First-principles data

DFT-r2SCAN gives TbY$_{7}$H$_{16}$ (Fm$\bar{3}$m) a mean atomic volume of 11.8 Å^3/atom.
r2SCAN+U+rVV10 predicts that Ni2SnRuO6 (R3) has a mean atomic volume of 10.6 Å^3/atom.
DFT-r2SCAN gives HfZr$_{2}$N$_{4}$ (C2/m) a mean atomic volume of 13.4 Å^3/atom.
r2SCAN+U predicts that Cr(BF$_{4}$)F$_{2}$ (P$\bar{1}$) has a mean atomic volume of 11.8 Å^3/atom.
r2SCAN+rVV10 gives GeWO$_{5}$ (P2$_{1}$) a mean atomic volume of 10.5 Å^3/atom.
DFT-r2SCAN gives β-molybdenum disilicide (P6$_{2}$22) a mean atomic volume of 13.3 Å^3/atom. Experimentally, MoSi2 (I4/mmm) has a volume of 13.42 Å³/atom (diffraction).
r2SCAN+rVV10 predicts that VNi$_{3}$P$_{3}$ (Cmc2$_{1}$) has a mean atomic volume of 12.2 Å^3/atom.
r2SCAN+rVV10 gives MgZrSe3 (Imma) a mean atomic volume of 25.4 Å^3/atom.
DFT-r2SCAN predicts that Ru$_{3}$Pt$_{3}$Ga (P4/nmm) has a mean atomic volume of 14.4 Å^3/atom.
r2SCAN+rVV10 gives PtWCl$_{6}$ (P$\bar{3}$) a mean atomic volume of 22.8 Å^3/atom.
DFT-r2SCAN predicts that Bi$_{2}$IrO$_{5}$ (C2/c) has a mean atomic volume of 13.7 Å^3/atom.
DFT-r2SCAN gives CaSnCl$_{6}$ (R$\bar{3}$) a mean atomic volume of 26.6 Å^3/atom.